Task: estimate the PET-OMAD-S (machine-learned potential) result for a neutral Mg-on-Li antisite in LiMgPt4 [P-6] (36-atom cell, from the pure elements).
Answer: ΔEf -0.3 eV

Q: What does r2SCAN give for the (11-20) surface plane of MoSiC2 [P3m1] (film 6.2 angstroms in thickness)?
A: The electron work function is 4.6 eV.

Task: estimate the LDA result for a two-dimensional structure of TiMoS4 [Pm] (number of layers: 1).
Answer: heat of formation -1.1 eV per atom

Task: estimate the PBEsol result for the (0 0 1) surface plane of cubic V4GaS8 (film 9.6 angstroms in thickness).
Answer: net spin moment 0.2 Bohr magnetons per atom

Q: What does PBEsol give for Y_Zr (4-fold site) in HfZr2TiO8 [I-4] (site fraction 1/8)?
A: The substitutional energy is 2.2 eV.

Q: What does PBEsol give for Pt3S2Se4 [C2/m]?
A: The minimum distance between any two atoms is 2.398 Å.

Task: estimate the PBE result for the (010) surface of AlNbO4 [Pbcn] (16.9 Å film).
Answer: computed band-gap energy 2.6 eV

Task: estimate the EAM (force field) result for Al2Cu [P-3m1].
Answer: V/N 14 Å^3/atom
In the lab, Al2Cu (I4/mcm) shows a volume of 14.96 Å³/atom (diffraction).

Q: What does PBE+D3(BJ) give for GeS2 [Ibam]?
A: The heat of formation is -0.4 eV per atom.
In the lab, GeS2 (phase not stated) shows a formation enthalpy of -125.4 kJ/mol (298 K).

Q: What does r2SCAN give for C_N in Zr3N2 [R-3c] (site fraction 1/12)?
A: The lattice parameter a is 5.658 Å, the lattice parameter c is 15.75 Å, the mean distance between the dopant and its 6 nearest neighbours is 2.306 Å and the volumetric strain based on volume per atom is 0.548 %.

Q: What does RPBE give for Y3ScCu4 [Im-3m]?
A: The average DOS within approximately ±0.4 eV of the Fermi level is 0.769 states/eV per atom.

Q: What does r2SCAN give for the (1 0 0) surface plane of Pd4S [P-421c] (film 5.1 angstroms in thickness)?
A: The average DOS within approximately ±0.2 eV of the Fermi level is 0.963 states/eV per atom.